First-principles data

3R-copper scandium oxide / HSE03+SOC / calculated lowest direct bandgap: 3.412 eV [experiment: optical gap 3.88 eV (3-layer polytype, powder, UV-vis absorption spectra)]
B1 sodium chloride / HSE06@PBE / calculated lowest direct bandgap: 6.477 eV [experiment: band gap 8.8 eV (cubic)]